Formula; Space group; System; lab value; Functional; Remark; Result
A15 V₃Ir; Pm3̄n, #223; -1.5% [001] uniaxial strain; -; r²SCAN; -; lowest Γ-point phonon frequency excluding acoustic modes (imaginary reported as negative) 138.9 cm^-1
Li₂Be₂PSb; P4mm, #99; lattice fixed to that of Li₂Be₂PAs; -; LDA; -; calculated band gap 0.52 eV
CdMg₄S₂Se₃; R3m, #160; -; -; r2SCAN+D3(BJ)-ATM; -; average electron effective mass 0.24 m_0
PbGe₂Si₅; Cm, #8; -; -; PBEsol; -; Debye temperature ΘD from the average sound velocity 373.9 K
VPtAl; F4̄3m, #216; -; -; PET-MAD-S 1.6 (machine-learned potential); -; formation enthalpy -0.59 eV per atom
PbCd₂Se₃; P3m1, #156; -; -; GW (G0W0 from r2SCAN); -; calculated minimum vertical band gap 1.849 eV
AgInSe₂; P3m1, #156; -; AgInSe2 (I-42d): volume 27.00 Å³/atom (diffraction); OFR2; -; average volume per atom 27.7 Å^3/atom
Mo₃N₂; R3̄c, #167; -; -; HSE12; -; average volume per atom 11.0 Å^3/atom
YNi₄Si; Cmmm, #65; -; -; LDA (VWN); -; density of states within about 0.2 eV of the Fermi energy 0.599 states/eV per atom
KCdP; P6̄m2, #187; -; -; r²SCAN; without LO-TO splitting; ω_max(Γ) 277 cm^-1
Y₂SiS; R3̄m, #166; -; -; WC; -; average volume per atom 22.3 Å^3/atom
Al₃InSi₂O₁₀; Pnn2, #34; -; -; r2SCAN+rVV10; -; average electron effective mass 0.42 m_0
B2 RhGa; Pm3̄m, #221; -; -; MS-PBEl; -; calculated band gap 0.00 eV
VFeCoSn; F-43m; -; -; PBEsol; -; Debye temperature ΘD from the average sound velocity 373.8 K
SrLaNi₂N₂; P4̄m2, #115; -; -; LDA; -; net spin moment 0.00 μ_B/atom
CSi3; P-6m2; +1.5% biaxial strain in the (0001) plane; -; r²SCAN; -; "cell parameter a 3.473 Å; cell length c 11.64 Å; calculated density 2.629 g/cm^3; mean nearest-neighbor separation 2.041 Å; shortest C–neighbor distance in the first coordination shell 1.920 Å; maximum first-shell bond length around carbon 2.081 Å"
BaBO3; P1; -; -; r2SCAN+D3(BJ); -; calculated band gap 4.19 eV
La₂NiZn; R3m, #160; -; -; r²SCAN; -; formation enthalpy -0.25 eV per atom
AuMgCu2; P4/mmm; -; -; PBEsol; -; "lowest Γ-point phonon frequency excluding acoustic modes (imaginary reported as negative) 116.5 cm^-1; e-ph resistivity at 300 K (I ∥ ab) 4.157 μΩ cm; ρph(300 K) along c 4.129 μΩ cm; λ 0.229; mean free path of electrons at 300 K 20.16 nm"
ZrIrCoAl; F4̄3m, #216; -; -; HSE12s; -; average volume per atom 15.3 Å^3/atom
Sr₂TlInBr₅Cl; P1, #1; -; -; PBEsol; without LO-TO splitting; ω_max(Γ) 204 cm^-1
Sc2CuAgSe4; Cm; -; -; HISS; -; calculated minimum vertical band gap 2.282 eV
Ba₃OS₂; P3̄m1, #164; +1.6% [11̄00] uniaxial strain; -; MACE-MPA-0 (machine-learned potential); -; average volume per atom 29.6 Å^3/atom
Pd₃In; Pm3̄m, #221; -; -; LDA; -; lowest Γ-point phonon frequency excluding acoustic modes (imaginary reported as negative) 128.3 cm^-1
Ba₂Ag₂S₂Se; C2/m, #12; -; -; N12; -; average volume per atom 28.0 Å^3/atom
ceria (CeO2); Fm-3m; +0.8% uniaxial strain along [110]; -; PBEsol; -; lowest Γ-point phonon frequency excluding acoustic modes (imaginary reported as negative) 274.4 cm^-1
ZrTe₂; R3̄m, #166; -; -; r2SCAN+D3(BJ); -; "density of states within about 0.2 eV of the Fermi energy 0.211 states/eV per atom; ⟨vF⟩ 4.295 10⁵ m/s"
TiPt₂Se₆; P3̄m1, #164; external pressure of 2 GPa; -; r2SCAN+D3(BJ); -; lowest Γ-point phonon frequency excluding acoustic modes (imaginary reported as negative) 33.06 cm^-1
CrSnO₂; P6₃/mmc, #194; biaxial ε∥ = +1.5%, (112̄0) plane; -; HISS; -; net spin moment 0.74 μ_B/atom
Ba₄Zn₅Bi; C2/m, #12; -; -; PET-MAD-S 1.6 (machine-learned potential); -; bulk modulus 27 GPa
MnCo₅Ni₂; I4/mmm, #139; lattice fixed to that of MnCo₅Pt₂; -; HSE06; -; net spin moment 2.00 μ_B/atom
Fe₂PtPd; P4/mmm, #123; -; -; PBEsol; -; lowest Γ-point phonon frequency excluding acoustic modes (imaginary reported as negative) 112.4 cm^-1